DFT results

Crystal	Symmetry	System	Functional	Remark	Atomic volume [Å³ per atom]	expt.
hexagonal KBaSb	P-62m, hexagonal	-	hybrid DFT (HSE06)	-	41.0	-
trigonal MoZr2Se3Te3	P3m1, trigonal	-	r2SCAN+rVV10	-	26.1	-
tetragonal MgGa2Te4	I422, tetragonal	at 4 GPa	DFT (r2SCAN)	-	27.1	-
K2NiF4-type Ba2ZrO4	-	-	MS1	-	17.0	volume = 17.16 Å³/atom (diffraction)
orthorhombic CrRhNi2	F222, orthorhombic	-1.2% biaxial strain in the (001) plane	DFT (r2SCAN)	doubtful	11.8	-
triclinic C12H4I4O2S4	P-1, triclinic	-	r2SCAN+D3(BJ)-ATM	-	17.1	volume = 17.76 Å³/atom (300 K, diffraction)
tetragonal AgCo	P4/mmm, tetragonal	-	DFT-PBEsol	-	13.7	-
orthorhombic Hf4Ti2SiGe3	Amm2, orthorhombic	+1.2% uniaxial strain along [100]	DFT (r2SCAN)	-	17.8	-
tetragonal MgInAlSe4	I-4, tetragonal	-	SevenNet-0 (machine-learned potential)	-	28.2	-
cubic Sn3CdS4	Pm-3m, cubic	-	MACE-MPA-0 (machine-learned potential)	-	24.1	-
YAlO3	R-3c	-	MACE-MPA-0 (machine-learned potential)	-	10.4	YAlO3 (P63/mmc): volume = 12.34 Å³/atom (diffraction)
rhombohedral LiMgPt3Si	R3m, rhombohedral	-	DFT (r2SCAN)	-	15.7	-